First-principles data

Q: What does GGA-PBEsol give for cubic BaSrZnWO$_{6}$ (No. 216)?
A: The crystal density is 7.352 g/cm^3, the nearest-neighbor distance averaged over all atoms is 2.122 angstrom, the lattice constant a is 8.016 angstrom, the mean interatomic distance between barium and its 12 nearest neighbouring atoms is 2.835 angstrom and the mean interatomic distance between strontium and its 12 nearest neighbouring atoms is 2.835 angstrom.

Task: estimate the PET-OMat-S (machine-learned potential) result for monoclinic Ni$_{3}$Zn$_{2}$Sn$_{2}$ (No. 12).
Answer: G$_{VRH}$ 27.20 GPa and Young's modulus (Voigt–Reuss–Hill average) 74.59 GPa

Task: estimate the DFT-LDA result for a (100)-oriented tetragonal In$_{2}$GaAs$_{3}$ surface (No. 119) (8.3-Å-thick slab).
Answer: nearest-neighbor distance averaged over all atoms 2.515 angstrom, slab thickness between the outermost nuclei 6.853 angstrom and minimum atomic pair distance r$_{min}$ 2.413 angstrom

Q: What does GGA-PBEsol give for a (110)-oriented β-LiPb surface (14.9-Å-thick slab)?
A: The density of states N(E) averaged over approximately E$_{F}$ ± 0.2 eV is 0.426 states/eV per atom.

Q: What does GGA-PBEsol give for a neutral interstitial H atom in rock-salt NaF (No. 225) (supercell of 32 atoms) (remark: doubtful)?
A: The highest spin moment of any atom is 0.345 Bohr magnetons.

Task: estimate the GGA-PBEsol result for a (10$\bar{1}$0)-oriented trigonal TiCrSb$_{2}$ surface (No. 164) (10.5-Å-thick slab).
Answer: surface energy σ 1.26 J/m²

Task: estimate the GGA-PBEsol result for a (010)-oriented orthorhombic Pb$_{3}$Sn$_{2}$Se$_{2}$Te$_{3}$ surface (No. 44) (12.5-Å-thick slab).
Answer: surface energy σ 0.19 J/m²

Task: estimate the DFT-LDA result for a Zr substitutional on Hf in tetragonal HfNbC$_{2}$ (No. 123) (1 out of 8) (remark: doubtful: it includes the strain energy of another functional's geometry).
Answer: substitution energy 0.28 eV

Task: estimate the GGA-PBE result for rhombohedral PtFe (No. 166).
Answer: magnetization M 1.58 μB per atom
Experiment gives PtFe (P4/mmm) a saturation moment per atom of 1.7 μB (magnetization).

Q: What does GGA-PBEsol give for RbBa2PCl2 (P-6m2)?
A: The lattice constant a is 4.470 angstrom, the c is 12.04 angstrom, the crystal density is 3.681 g/cm^3, the nearest-neighbor distance averaged over all atoms is 3.215 angstrom and the minimum atomic pair distance r$_{min}$ is 3.144 angstrom.

Q: What does DFT-LDA give for the (001) surface of MoCo2B4 (Immm) (12.3 Å film)?
A: The work function Φ is 5.39 eV.

Q: What does RPBE give for a Hf substitutional on Ti in hexagonal TiAs (No. 194) (1 out of 16)?
A: The density of states N(E) averaged over approximately E$_{F}$ ± 0.4 eV is 0.542 states/eV per atom.